Experiment gives bulk Li2CdGeS4 (Pmn21) a band gap of 3.15 eV. We ran HSE06 on wurtzite-stannite Li₂CdGeS₄ (110) (t_film = 10.2 Å) and found that its calculated E_gap is 3.69 eV.

Experimentally, undoped BaHgSe2 (Pmc21) has a band gap of 1.56 eV (optical diffuse reflectance spectroscopy). We ran HSE06 on a substitutional Cl impurity at the Se site (site 4 of 4) in BaHgSe₂ (Pmc2₁, No. 26) (1 in every 16 substituted) and found that its calculated largest energy gap near the Fermi level is 0.492 eV and its calculated ε(lowest unoccupied) − ε(highest occupied) is 0.000 eV.

We ran rMS-RPBEl on a substitutional Ag impurity at the Tl site in Hf₂TlC MAX phase (1 in every 8 substituted) (remark: doubtful: it includes the strain energy of another functional's geometry) and found that its substitution energy is 0.91 eV.

We ran r2SCAN+rVV10 on a neutral Cu antisite on the Pd site (next to 4 Cu and 8 Pd) in NbPd₆Cu (P4/mmm, No. 123) (32-atom simulation cell) and found that its DOS within ~0.4 eV of EF is 0.646 states/eV per atom.